DFT results

Within BEEF-vdW, BeNaAs (No. 194) is found to have a mean atomic volume of 19.2 Å3/atom. In experiments on BeNaAs (P63/mmc), the volume is 18.85 Å³/atom (diffraction).
Within SevenNet-0 (machine-learned potential), Cu2InO4 (I41/a) is found to have a mean atomic volume of 10.7 Å3/atom.
Within HSE12s, ScLaP2 (No. 123) is found to have a mean atomic volume of 23.6 Å3/atom.
Ti3TaAl2N2 (P3m1) was studied in DFT-PBEsol, where its mean atomic volume equals 13.1 Å3/atom.